compound & space group & case & theory & remark & result & experiment \\
\hline
Sr-Zn-Hg-Al compound Sr2ZnHg3Al4 & Amm2 & - & r²SCAN & - & average distance from Hg to its 5 nearest neighbors 2.755 Å & - \\
Cd4ZnSTe4 & R3m & - & SCAN & doubtful: it includes the strain energy of another functional's geometry & formation energy -0.50 eV/atom & - \\
Ni-Zn-Al compound Ni4ZnAl3 & P4/mmm & - & PBEsol+DMFT & - & calculated energy gap 0.00 eV & - \\
silver gold selenide Ag3AuSe2 & R32 & under uniaxial strain of +2% in the [11-20] direction & r²SCAN & - & average transverse strain -0.821 % & - \\
H4SnP2F2 & C2/m & biaxially strained by -2% in the (001) plane & rVV10 & - & wavenumber of the lowest-lying optical phonon at the Brillouin zone centre (negative if imaginary) 40.31 cm^-1 & - \\
silver aluminum selenide AgAlSe2 & P3m1 & biaxially strained by -1.5% in the (0001) plane & LDA & - & mean atomic volume 20.0 A^3/atom & unstrained AgAlSe2 (I-42d): volume 23.83 Å³/atom (diffraction) \\
AgBiOSe & P4/nmm & -1.5% biaxial strain in the (110) plane & LDA & - & wavenumber of the lowest-lying optical phonon at the Brillouin zone centre (negative if imaginary) 41.82 cm^-1 & - \\
Ru-Al compound RuAl & P213 & - & vdW-DF3-opt1 & - & near-Fermi-level density of states (DOS, window half-width ≈ 0.2 eV) 0.770 states/eV per atom & - \\
Pt-Cu-Al compound Pt2CuAl & Pmmm & - & GGA-PBEsol & - & near-Fermi-level density of states (DOS, window half-width ≈ 0.2 eV) 0.240 states/eV per atom; Fermi-surface average of vF 8.428 10⁵ m/s; Hill shear modulus 84.01 GPa; Hill-averaged Young's modulus 223.7 GPa; VRH Poisson's ratio 0.331; longitudinal acoustic velocity (polycrystalline average) 4.764 km s⁻¹ & - \\
Mg-Pd-Ga compound Mg2Pd3Ga & P-3m1 & - & LDA (VWN) & - & near-Fermi-level density of states (DOS, window half-width ≈ 0.2 eV) 0.397 states/eV per atom & - \\
Cs2Sn2PSb & P3m1 & - & r²SCAN & - & wavenumber of the lowest-lying optical phonon at the Brillouin zone centre (negative if imaginary) 34.22 cm^-1 & - \\
TiWVC3 & P3m1 & +1% biaxial strain in the (10-10) plane, other dimensions held & OFR2 & - & near-Fermi-level density of states (DOS, window half-width ≈ 0.2 eV) 0.501 states/eV per atom & - \\
LiScCl4 & P2/m & - & r2SCAN+D3(BJ) & - & mean atomic volume 22.5 A^3/atom & - \\
BaSr3Mg2As4 & Cm & +0.75% uniaxial strain along [001] & AM05 & - & calculated energy gap 0.96 eV & - \\
lithium magnesium bismuth oxide Li3Mg2BiO6 & C2/m & - & HISS+SOC & - & calculated smallest valence-to-conduction band gap at the same k-point 5.323 eV & - \\
Co-Ni-Ga compound CoNi2Ga & P4/mmm & -3% strain along [001], no Poisson relaxation & PBEsol+DMFT & - & largest long-lived d-shell local moment in the paramagnetic state 1.136 μB; maximum short-time (τ = 0) d-shell moment 1.654 μB; mass enhancement m*/m 2.959 & - \\